DFT results

crystal & symmetry & case & method & remark & result & measured \\
\hline
honeycomb sodium iridate & - & - & BEEF-vdW & - & a-axis lattice constant 5.550 Å; b-axis lattice constant 9.596 Å; c-axis length 5.656 Å; unit-cell angle β 109.52 ° & a = 5.427, b = 9.395, c = 5.614 Å (monoclinic honeycomb, single crystal, x-ray diffraction, on the paper's own axes) \\
B27-titanium monoboride & - & - & optB86b-vdW & - & ΔE$_{f}$ -0.86 eV per atom & formation enthalpy = -160.2 kJ/mol (orthorhombic, 298 K) \\
B3 beryllium telluride & - & - & revPBE & - & a-axis lattice constant 5.707 Å & a = 5.626 Å (sphalerite, 298 K) \\
B2 ScAl & Pm-3m & - & revTPSS & - & ΔE$_{f}$ -0.47 eV per atom & - \\
orthorhombic perovskite lanthanum gallate & - & - & revPBE+D3 & of the electrons alone, at long wavelengths & optical refractive index 2.24; optical anisotropy Δn 0.0321 & - \\
α-cerium dicarbide & - & - & PET-OMATPES (a learned potential that was trained on r2SCAN), at its own relaxed structure and not DFT's & - & ΔE$_{f}$ -0.32 eV per atom & formation enthalpy = -97.1 kJ/mol (tetragonal, 298 K) \\
B20 PtAl & - & - & r2SCAN-L & - & a-axis lattice constant 4.900 Å & a = 4.863 Å (FeSi type, powder XRD with LaB6 standard) \\
zircon-type LuVO4 & I41/amd & - & revPBE+D3 & - & volume per atom 12.9 Å3/atom & volume = 12.80 Å³/atom (298 K, diffraction) \\
BaSrTi$_{2}$O$_{6}$ (BST50) & Fm-3m & - & revTPSS & - & volume per atom 12.4 Å3/atom & - \\
CeSn$_{3}$ & Pm-3m & - & AM05 & - & a-axis lattice constant 4.635 Å & a = 4.722 Å (ordered Cu3Au type) \\
CsCl-type CsI & Pm-3m & - & DFT (LDA) & - & isotropic shear modulus 10.1 GPa; isotropic Young's modulus 25.3 GPa; isotropic Poisson's ratio 0.252; C$_{11}$ 29.7 GPa; C$_{12}$ 10.6 GPa; C$_{13}$ 10.6 GPa & shear modulus = 7.24 GPa (CsCl type, 298 K, Hill average of measured single-crystal constants, ultrasonic pulse), Young's modulus = 18 GPa, Poisson's ratio = 0.26 (CsCl type), C11 = 24.6 GPa (CsCl structure, 298 K, adiabatic), C12 = 6.7 GPa (single crystal, 298 K, adiabatic) \\
L12 Cu$_{3}$Au & - & - & DFT (PBEsol) & - & C$_{33}$ 215 GPa; C$_{44}$ 80.9 GPa; C$_{66}$ 80.9 GPa & C44 = 66.3 GPa (fcc, single crystal, ordered) \\
K$_{4}$Nb$_{6}$O$_{17}$ (tetrapotassium hexaniobate) & Pna2$_{1}$ & - & BLYP & - & theoretical minimum direct band gap 2.74 eV & band gap = 3.4 eV (layered structure) \\
CrB-type scandium monosilicide & - & - & optB86b-vdW & - & a-axis lattice constant 3.972 Å; b-axis lattice constant 9.863 Å; c-axis length 3.656 Å & a = 3.988, b = 9.882, c = 3.659 Å (powder, experimental cell quoted from ICSD 42946, on the paper's own axes) \\
Cr3Si-type trimolybdenum silicide & - & - & DFT (r2SCAN) & - & ΔE$_{f}$ -0.33 eV per atom & formation enthalpy = -125.2 kJ/mol (298 K, combustion calorimetry) \\
cristobalite-type BPO4 & I-4 & - & RPBE & - & theoretical minimum direct band gap 7.36 eV & - \\
distorted rutile molybdenum dioxide & - & - & MS2 & - & a-axis lattice constant 5.534 Å; b-axis lattice constant 4.869 Å; c-axis length 5.633 Å; unit-cell angle β 120.23 ° & a = 4.86, c = 2.79 Å (distorted rutile, rutile-type subcell of distorted structure, on the paper's own axes) \\
KSb5S8 & Pc & on the r2SCAN+rVV10 structure & an optimally tuned hybrid with r2SCAN's spin-orbit coupling & - & theoretical band gap 2.23 eV & optical gap = 1.82 eV (crystalline) \\
YNi$_{2}$B$_{2}$C (yttrium nickel borocarbide) & I4/mmm & - & hybrid DFT (HSE06) & - & θ$_{D}$ 528 K & Debye temperature = 533 K (single crystal, calorimetric, relaxation calorimetry) \\
NaVSi$_{2}$O$_{6}$ pyroxene & - & - & DFT (r2SCAN) & - & C$_{33}$ 288 GPa; C$_{44}$ 68.6 GPa; C$_{66}$ 99.4 GPa & - \\
Y$_{3}$Ga$_{5}$O$_{12}$ (yttrium gallium garnet) & Ia-3d & - & PBE+D3 & - & static dielectric constant 13.6 & static permittivity = 11.56 (ceramic, microwave frequency) \\
IrS$_{2}$ (iridium disulfide) & Pnma & geometry optimized with r2SCAN & r2SCANh & - & theoretical minimum direct band gap 1.20 eV & optical gap = 0.9 eV (298 K) \\
Cs$_{2}$AgVS$_{4}$ & Fddd & geometry: r2SCAN-rVV10 & LC-ωPBE & - & theoretical band gap 7.16 eV & - \\
rutile tin dioxide & P4$_{2}$/mnm & - & DFT (PBE) & - & theoretical minimum direct band gap 0.68 eV & band gap = 3.5 eV (approximate) \\